Computed values

optB88-vdW gives TiAgGa (P6_3/mmc) (biaxially strained by +1.5% in the (0001) plane, cell otherwise fixed) a density of electronic states g(E) within roughly 0.2 eV on either side of the Fermi level of 0.939 states/eV per atom.
HSE06 predicts that AlB5N5Sb (P-6m2) has a calculated energy band gap of 0.00 eV.
GGA-PBEsol gives LaTeO (Cmce) (+1.5% equibiaxial strain in (001)) a density of electronic states g(E) within roughly 0.4 eV on either side of the Fermi level of 0.231 states/eV per atom, a strain energy Es of 3.867 meV per atom and a mean in-plane stress (negative in compression) of 1.838 GPa.
EAM (force field) gives CuMo8 (I4/mmm) (uniaxially strained by +1.5% along [110]) a strain energy Es of 3.005 meV per atom and a uniaxial stress σ (positive in tension) of 4.185 GPa.
GGA-PBEsol predicts that Fe2TlSe2 (I4/mmm) has an a-axis lattice constant of 3.611 Å, a lattice constant c of 15.00 Å, a mass density of 8.049 g/cc and a ⟨dNN⟩ of 2.611 Å. In the lab, it shows a = 3.89, c = 14 Å (X-ray diffraction).
GGA-PBEsol predicts that Ta3Ir2 (P4/mmm) has a calculated energy band gap of 0.00 eV.
PET-OMat-S (machine-learned potential) gives Mn4CoAl5 (P4/mmm) a Voigt–Reuss–Hill shear modulus of 91.10 GPa, an aggregate Young's modulus Y (VRH) of 226.3 GPa, an elastic stiffness c11 of 305.2 GPa, an elastic stiffness c12 of 62.98 GPa, an elastic stiffness c13 of 104.0 GPa and an elastic stiffness c33 of 184.6 GPa.
r²SCAN+rVV10 gives Lu2FeGaC (P4/mmm) a volume per atom of 16.4 Å^3/atom.
MS1 gives ZnSiO3 (Ibam) (+1% uniaxial strain along [001]) a volume per atom of 14.1 Å^3/atom. Measurements on unstrained ZnSiO3 (C2/c) find a volume of 11.05 Å³/atom (diffraction).
mBJ predicts that RbKC2O2 (Cmcm) (+1.5% uniaxial strain along [010]) has an electron effective mass of 0.73 m_e.
HSE06+D3(BJ) gives C9H5N (P-1) a volume per atom of 11.2 Å^3/atom. In the lab, it shows a volume of 11.57 Å³/atom (173 K, diffraction).
DD-RSH-CAM gives LaYAl2O6 (P4/mmm) a calculated minimum direct band gap of 6.090 eV.